Computed values

| Crystal | Space group | System | Method | Remark | Result | observed |
|---|---|---|---|---|---|---|
| wurtzite AlN | P63mc | - | PET-OMat-S (machine-learned potential) | without LO-TO splitting | highest optical phonon frequency at Γ 708 cm-1 | AlN (F-43m): highest zone-centre phonon 646 cm⁻¹ (film, infrared spectroscopic ellipsometry) |
| InOF | Fddd | - | r2SCAN+D3(BJ)-ATM | - | directional harmonic mean hole mass ⟨1/m$_{h}$*⟩⁻¹ 0.827 m0 | - |
| ordered Ge$_{0.75}$Si$_{0.25}$ | Cm | - | PET-OMAD-S (machine-learned potential) | - | average volume per atom 22.0 A^3/atom | - |
| GeBi$_{2}$S$_{2}$Te$_{2}$ | - | ultrathin sheet | DFT-PBEsol | doubtful | ionization energy 5.27 eV | - |
| InTe | P6$_{3}$/mmc | - | PBE+D3(BJ) | - | B$_{0}$ 23 GPa | InTe (I4/mcm): bulk modulus 28.7 GPa (high-pressure diffraction) |
| MgInGa | I-4m2 | - | PET-MAD-S 1.6 (machine-learned potential) | - | elastic constant C$_{11}$ 42.90 GPa; elastic constant C$_{12}$ 34.57 GPa; elastic constant C$_{13}$ 38.55 GPa; elastic constant C$_{33}$ 41.66 GPa; elastic constant C$_{44}$ -15.20 GPa | - |
| Gd$_{2}$Pt$_{6}$Al$_{3}$ | R-3c | - | PBE+U | - | cell length a 8.115 angstrom; lattice parameter c 21.36 angstrom | - |
| ZrPd$_{3}$Si$_{3}$Ge | Pm | - | DFT-PBEsol | - | formation enthalpy -0.53 eV atom⁻¹ | - |
| Si2GeN4 | P1 | +1% uniaxial strain along [010] | PET-OMat-S (machine-learned potential) | - | energy relative to the unstrained structure 0.983 meV atom⁻¹; applied uniaxial stress (σ > 0 for tension) 2.832 GPa | - |
| ordered KCl$_{0.5}$Br$_{0.5}$ | P4/mmm | on the lattice of Tl2ClBr | DFT-r2SCAN | - | theoretical minimum vertical band gap 4.843 eV | - |
| ZrS2 | P63mc | on the lattice of SnS2 | DFT (LDA) | - | theoretical E$_{g}$ 0.76 eV | unstrained ZrS2 (phase not stated): band gap 1.68 eV (single crystal, 298 K, indirect, E perpendicular to c, optical transmission) |
| La$_{2}$PbHfO$_{6}$ | R-3 | - | DFT-PBEsol | doubtful: it includes the strain energy of another functional's geometry | formation enthalpy -3.02 eV atom⁻¹ | - |
| ordered Ge$_{2.5}$Si$_{0.5}$N$_{4}$ | F-43m | -2% biaxial strain in the (001) plane | PET-OMat-S (machine-learned potential) | - | average volume per atom 9.7 A^3/atom | - |
| Pt$_{3}$Se$_{2}$Te$_{4}$ | C2/m | C2/m order with 50% unlike pairs | optB88-vdW | doubtful: it includes the strain energy of another functional's geometry | formation enthalpy -0.24 eV atom⁻¹ | - |
| ZnFeO$_{2}$ | P4/mmm | - | DFT-PBE | - | magnetic moment per atom 0.80 μB/atom | - |
| Bi2RuFeO6 | R3 | -3% uniaxial strain along [0001] | DFT-r2SCAN | - | magnetic moment per atom 0.41 μB/atom | - |
| Ca$_{2}$TiFeO$_{6}$ | P4/mmm | - | DFT-PBE | - | average DOS within approximately ±0.2 eV of the Fermi level 0.192 states/eV per atom; degree of spin polarisation around E$_{F}$ -61.03 %; max. atomic spin moment m$_{s}$ 2.698 μ_B | - |
| InGa2AlO6 | Cm | - | SevenNet-l3i5 (machine-learned potential) | - | Hill-averaged shear modulus G$_{H}$ 63.80 GPa; VRH Young's modulus 167.0 GPa; Voigt-Reuss-Hill Poisson ratio ν$_{VRH}$ 0.309; polycrystalline longitudinal elastic wave velocity v$_{l}$ 6.536 km s⁻¹; S-wave velocity of the polycrystalline material 3.438 km s⁻¹; θ$_{D}$ from elastic constants 505.5 K | - |
| SnMgO$_{2}$ | - | ultrathin sheet, +3% uniaxial strain along a shortest lattice vector | optB88-vdW | doubtful | electron affinity 1.73 eV | - |
| Cr$_{2}$TiS$_{4}$ | C2/m | +2% uniaxial strain along [001] | DFT-PBEsol | - | average DOS within approximately ±0.2 eV of the Fermi level 0.517 states/eV per atom; degree of spin polarisation around E$_{F}$ 29.32 %; max. atomic spin moment m$_{s}$ 2.449 μ_B; energy relative to the unstrained structure 2.327 meV atom⁻¹; applied uniaxial stress (σ > 0 for tension) 2.324 GPa | - |
| Ti$_{2}$W$_{2}$AlC$_{3}$ | P3m1 | +1.5% biaxial strain in the (0001) plane | DFT-PBE | - | average DOS within approximately ±0.4 eV of the Fermi level 0.308 states/eV per atom; energy relative to the unstrained structure 7.683 meV atom⁻¹; average in-plane normal stress (+ tensile, − compressive) 6.718 GPa | - |
| GaAlSb2 | P3m1 | - | DFT-PBEsol | - | theoretical minimum vertical band gap 0.182 eV | - |
| V$_{2}$SiN$_{2}$S$_{2}$ | P-6m2 | -2.4% biaxial strain in the (0001) plane, other dimensions held | r2SCAN+rVV10 | - | theoretical E$_{g}$ 0.00 eV | - |
| Nb$_{6}$BiSb | Pm-3 | - | PET-OMAD-S (machine-learned potential) | without LO-TO splitting | highest optical phonon frequency at Γ 224 cm-1 | - |